Simulation summary

1. PtTe in P63/mmc: GGA-PBE calculated band gap 0.0 eV; vs measured: PtTe (R-3m): band gap 0 eV (a metal, no gap)
2. Al2PAs in P-4m2: HSE06@PBE calculated band gap 2.1 eV
3. Ag3Pt in Pm-3m: optB88-vdW calculated band gap 0.0 eV
4. C in Fd-3m: WC calculated band gap 4.2 eV; vs measured: band gap 5.5 eV (diamond, bulk)
5. rock-salt CaTe, under biaxial strain of -3% in the (111) plane, other dimensions fixed: HSE calculated band gap 1.9 eV; vs measured: unstrained CaTe (Fm-3m): optical gap 4.1 eV
6. BV2 in P-3m1: LDA (VWN) calculated band gap 0.0 eV
7. GaLiO2 in I41/amd: HSE06@PBE calculated band gap 5.1 eV; vs measured: GaLiO2 (orthorhombic, Pna21): band gap 5.6 eV
8. Si3Sn in Fmm2: r2SCAN0 calculated band gap 1.4 eV
9. TiNiSi in F-43m: HSE calculated band gap 1.1 eV
10. KI in Fm-3m: GW (G₀W₀@PBEsol) calculated band gap 6.2 eV; vs measured: band gap 6.2 eV (rocksalt)
11. wurtzite SiGe in P63mc, -1.6% biaxial strain in the (0001) plane: r²SCAN calculated band gap 0.6 eV; vs measured: Si0.5Ge0.5 (alloy, amorphous): optical gap 1.45 eV (film, hydrogenated a-Si,Ge:H, about 50 at.% Ge, glow discharge, Tauc plot)
12. rutile GeO2 in P42/mnm, ε_biax = +1.5% in the (100) plane: PBE0@PBE calculated band gap 3.9 eV; vs measured: unstrained GeO2 (rutile, P42/mnm): band gap 4.68 eV (10 K, optical absorption)
13. FK in Fm-3m: GGA-PBEsol calculated band gap 6.2 eV; vs measured: band gap 11.0 eV (NaCl structure, approximate value)
14. CsCl-type IrGa in Pm-3m, on the lattice of IrAl: r²SCAN calculated band gap 0.0 eV
15. Ag2CdZr in Fm-3m: LDA calculated band gap 0.0 eV
16. GeMgN2 in I-42d: r2SCANh calculated band gap 3.8 eV; vs measured: GeMgN2 (Pna21): band gap 4.28 eV (film, optical transmittance)